compound	space group	system	functional	remark	result	measured
Y₂HfSiO₇	No. 8	neutral oxygen monovacancy (V_O) (site 1 of 5), 33-site supercell, all Δμ = 0 relative to the elemental phases	DFT (PBEsol)	-	formation energy 6.7 eV	-
Na₄AgAu₃Te₂Se₂	No. 42	-	DFT (PBEsol)	-	formation energy -0.4 eV/atom	-
NbWMoC₃(010) surface	No. 38	t_film = 4.4 Å	DFT (PBE)	-	surface energy 3.1 J/m2	-
NaSn₂As₂	No. 12	-	PBE+rVV10L	doubtful	density of states within about 0.4 eV of the Fermi level 0.306 states/eV per atom	-
ordered SrZr₀.₅Ti₀.₅O₃	No. 225	-	DFT (PBEsol)	-	highest zone-centre vibration of the computed cell 843.8 cm⁻¹	-
BiSbNb₂Cl₁₆	No. 5	-	DFT (PBE)	-	electron effective mass 2.25 m_e	-
ordered Ta₀.₅Nb₀.₅Al₃	No. 12	-	MS2	-	density of states within about 0.4 eV of the Fermi level 0.155 states/eV per atom	-
tetragonal TlInTe₂	-	-	r2SCAN meta-GGA	-	volume 34 Å³/atom	volume = 32.38 Å³/atom (diffraction)
SnGe₂N₄(010) surface	No. 11	t_film = 6.4 Å	DFT (PBE)	-	ionization potential 6.0 eV	-
ordered Cd₀.₂Zn₀.₈S₀.₈Se₀.₂	No. 160	-	DFT (PBE)	without LO-TO splitting	highest zone-center phonon 319 cm-1	-
Na₃Ba₃BiP₂	No. 174	-	HSE03	-	calculated band gap 0.9 eV	-
In₂GaSb₃	No. 156	neutral lithium in an interstitial position (Liᵢ), 24-site supercell, all Δμ = 0 relative to the elemental phases	optB88-vdW	doubtful: it includes the strain energy of another functional's geometry	formation energy -0.1 eV	-
GeSb₂S₂Te₂	No. 160	2D slab, 1L nanosheet	DFT-LDA	-	calculated band gap 0.7 eV	-
HfSnS₄	No. 12	-	PBE+D3(BJ)	-	volume 22 Å³/atom	-
CoAl(112̄0) surface	No. 166	t_film = 5.4 Å	DFT-LDA	-	density of states within about 0.2 eV of the Fermi level 1.049 states/eV per atom; spin polarisation near the Fermi level -48.28 %; largest spin moment on one atom 0.983 μB	-
ordered Al₀.₇₅Ga₀.₂₅Sb	No. 215	-	DFT (PBE)	-	volume 30 Å³/atom	-
Rh₃Cu₂Pd	No. 189	-	revPBE	-	density of states within about 0.4 eV of the Fermi level 1.460 states/eV per atom; spin polarisation near the Fermi level -12.17 %; largest spin moment on one atom 0.352 μB	-
BeGeAs2	R3m	Si substituting for Ge, 1 in 7	DFT (PBE)	-	lattice constant a 3.859 Å; lattice constant c 18.86 Å; mean distance from the doped site to its 4 nearest neighbours 2.406 Å; change in volume per atom -0.714 %	-
ordered Al₀.₅In₀.₅	No. 166	substitutional zinc on the indium site (Zn_In), 1 of 16 replaced	DFT (PBE)	doubtful	lattice constant c 14.74 Å; change in volume per atom -1.633 %	-
Cu2Zn	C2/m	(100) surface, 15.7 Å film	DFT-LDA	doubtful: it includes the strain energy of another functional's geometry	surface energy 1.7 J/m2	-
Pb₃CdTe₄	No. 166	substitutional antimony on the cadmium site (Sb_Cd), 1 of 4 replaced	r2SCAN meta-GGA	-	calculated widest gap near the Fermi level 0.633 eV; calculated gap between filled and empty levels 0.000 eV	-
2H-CaGe₂(112̄0) surface	-	t_film = 8.0 Å	PBE+D3(BJ)	doubtful: it includes the strain energy of another functional's geometry	surface energy 1.1 J/m2	-
ordered Sn₀.₁₂₅Ge₀.₆₂₅Si₀.₂₅	No. 156	neutral germanium antisite on the silicon site (Ge_Si) (site 1 of 2), 32-site supercell, all Δμ = 0 relative to the elemental phases	PET-MAD-S 1.6 (machine-learned potential)	-	formation energy -0.1 eV	-
Au₂Ag(112̄0) surface	No. 164	t_film = 4.3 Å	DFT (PBEsol)	-	work function 4.9 eV	-